How well do first-principles methods describe UAsS (P4/nmm)?

Net moment. Calculations give 0.787 μB/atom with r2SCAN+SOC, 0.737 μB/atom with WC, 0.735 μB/atom with GGA-PBEsol, 0.709 μB/atom with DFT-LDA, 0.734 μB/atom with AM05, 0.896 μB/atom with r²SCAN, 0.888 μB/atom with mBEEF, 0.889 μB/atom with HISS, 0.896 μB/atom with HSE, 0.793 μB/atom with GGA-PBE, 0.88 μB/atom with HSE12s, 0.774 μB/atom with OFR2, 0.836 μB/atom with rVV10 and 0.78 μB/atom with TM. Measurements give 0.39 μB (saturation moment per atom, 4.2 K, spontaneous moment from easy-axis magnetisation).